Computed values

crystal & space group & system & theory & remark & volume [Å³ per atom] & lab value \\
\hline
Ti3Co3Ge2Si & #174 & - & r2SCAN & - & 13.2 & - \\
SnTiS4 & P-4m2 & - & PBEsol & - & 19.7 & - \\
SnGeSb4Se8 & Cm & -3% biaxial strain in the (010) plane & PET-OMat-S (machine-learned potential) & - & 27.8 & - \\
MgCdTe2 & P3m1 & at 4 GPa & PBEsol & - & 31.1 & - \\
TiNbAlC & #187 & - & r2SCAN & - & 14.1 & - \\
ZnMn2S4 & #227 & - & PBE & doubtful & 18.9 & - \\
ZrPbS & #129 & (001) in-plane biaxial strain of -4.5% & PBE & - & 21.2 & - \\
SiNb2N3 & P-3m1 & - & PET-OMat-S (machine-learned potential) & - & 10.0 & - \\
H2SeO4 & #19 & - & r2SCAN+D3(BJ) & - & 10.8 & volume = 11.54 Å³/atom (diffraction) \\
TaNb4C5 & C2/m & - & PBE & - & 11.2 & - \\
InGaAlP3 & Imm2 & -1.5% biaxial strain in the (001) plane & PBE & - & 22.2 & - \\
fcc Cu & - & - & r2SCAN & - & 11.5 & volume = 11.81 Å³/atom (diffraction) \\